epsilon-VPO5 [Cc]; PET-OMat-S+D3(BJ) (machine-learned potential); V/N 11.9 Å³/atom [measured: VPO5 (Pnma): volume 11.87 Å³/atom (diffraction)]
ordered W0.5Mo0.5Te2, sheet, in-plane strain: -1%, biaxial; GGA-PBEsol; lowest optical phonon frequency at Γ (imaginary shown as negative) 75.97 1/cm